Task: estimate the hybrid DFT (HSE06) result for EuAgSeF (P4/nmm, no. 129) (under uniaxial strain of +3% in the [110] direction).
Answer: volume per atom 20.4 A^3/atom
Measurements on unstrained EuAgSeF (P4/nmm) find a volume of 19.89 Å³/atom (293 K, diffraction).

Q: What does DFT (r2SCAN) give for In3GaO6 (Cmc2_1, no. 36) (P = 12 GPa)?
A: The static relative permittivity is 13.1.

Task: estimate the DFT (PBEsol) result for TaPtCuZn (F-43m, no. 216).
Answer: lowest q = 0 optical phonon frequency ν_opt (minus sign if imaginary) 117.1 cm-1

Q: What does PET-OMAD-S (machine-learned potential) give for Ga2Al3P2Sb3 (R3m, no. 160) (P = 3 GPa) (remark: without LO-TO splitting)?
A: The maximum zone-center phonon frequency (no LO-TO splitting) is 391 cm-1.